DFT results

Within the Hubbard-I limit (on PBEsol, with multiplets scaled to measurement), EuSiF6 [R-3m] is found to have a f-ion valence in the Hubbard-I approximation of 2.

Within r²SCAN, triclinic Sn<sub>2</sub>TlRbSe<sub>6</sub> [P1] is found to have a mass density of 5.03 g cm⁻³, a formation energy ΔE<sub>cp</sub> relative to the most competing phases of 8 meV atom⁻¹ and a cohesive energy of 3.05 eV per atom.

Within r²SCAN, orthorhombic Bi<sub>2</sub>GeO<sub>5</sub> [Cmc2<sub>1</sub>] is found to have a mass density of 8.08 g cm⁻³, a formation energy ΔE<sub>cp</sub> relative to the most competing phases of 8 meV atom⁻¹ and a cohesive energy of 4.36 eV per atom.

lithium thallium palladium fluoride (LiTlPdF6) [P-31c] was studied in r²SCAN, where its enthalpy of formation equals -2.05 eV per atom.